DFT results

Crystal  Space group  measured  Theory  Remark  Heat of formation [eV per atom]
Ba2OTe  R-3m  -  PBE  -  -1.98
germanium(II) sulfide  #194  GeS (Pnma): formation enthalpy = -69 kJ/mol (298 K)  revPBE  doubtful: it includes the strain energy of another functional's geometry  -0.12
ordered PbHf₀.₅Ti₀.₅O₃  #99  -  PBEsol  -  -2.54
SiZrO4  R-3m  SiZrO4 (I41/amd): formation enthalpy = -3.496 eV/atom (298 K, NIST-JANAF thermochemical tables)  MACE-MPA-0+D3(BJ) (machine-learned potential)  -  -2.69
Cd₄Hg₂STe₅  #156  -  MACE-MPA-0 (machine-learned potential)  -  -0.37
ScAl₂InO₆  #146  -  MACE-MPA-0 (machine-learned potential)  -  -2.88
diiron silicide  #164  Fe2Si (phase not stated): formation enthalpy = -77.9 kJ/mol, or -0.269 eV/atom  PBE  -  -0.38
Al3PAs2  Cm  -  PBE  -  -0.53